Computed values

- HfNb2VC4 (R3m), neutral carbon monovacancy (v(C)) (next to 3 Hf and 3 Nb), cell size N_atoms = 32: r²SCAN+SOC density of states within about 0.4 eV of the Fermi level 0.392 states/eV per atom
- CuAu2 (C2/c), (001) surface, 6.8 Å film: LDA (remark: doubtful: it includes the strain energy of another functional's geometry) surface energy 1.55 J/m²
- rock-salt CaO (Fm-3m): PET-MAD-S 1.6 (machine-learned potential) volume 13.8 Å³ per atom; vs experimental value: volume = 13.92 Å³/atom (300 K, diffraction)
- MgAs2O6 (P4_2/mnm): MACE-MPA-0 (machine-learned potential) volume 9.9 Å³ per atom
- ordered Mg0.5Cd0.5Te0.5S0.5 (Cm): PBE volume 29.5 Å³ per atom
- NaCl, (001) film, about 14 Å thick: HSE06@PBE computed smallest direct gap 6.361 eV
- ordered Sn0.5Si0.25Ge0.25O2 (Immm), neutral antisite germanium on the tin sublattice (Ge(Sn)), vs. pure elements, 24 atoms/cell: PBEsol formation energy 0.08 eV
- zinc aluminate spinel, neutral zinc monovacancy (V(Zn)), vs. pure elements, 28 atoms/cell: LDA (remark: doubtful: it includes the strain energy of another functional's geometry) formation energy 7.21 eV
- ordered In0.5Ga0.5Se (P6_3mc), two-dimensional structure, 3 monolayers: LDA (remark: doubtful) electron affinity 5.29 eV
- SrMgScCd(110) surface (P4mm), 5.2 Å slab: LDA density of states within about 0.2 eV of the Fermi level 0.972 states/eV per atom
- t-zirconia: PET-OMAD-S (machine-learned potential) volume 11.1 Å³ per atom; vs experimental value: volume = 11.16 Å³/atom (diffraction)
- BaPbSSe (R3m), neutral Pb vacancy, 28-atom cell, from the pure elements: PW91 (remark: doubtful: it includes the strain energy of another functional's geometry) formation energy 3.24 eV
- ordered Cd0.5Zn0.5O(11-20) surface (R3m), 3.4 Å slab: PBE mean distance to the nearest neighbour 1.914 Å, distance between the film's outermost nuclei 1.921 Å, shortest distance between two atoms 1.839 Å
- SnGe2 (P-3m1): AM05 density of states within about 0.2 eV of the Fermi level 0.149 states/eV per atom
- Ni6As2P (P-6): PW91 formation energy -0.31 eV per atom
- BiSbSe2I2 (Pmc2_1), two-dimensional structure, 1-layer slab: HSE06@PBE electron affinity 4.28 eV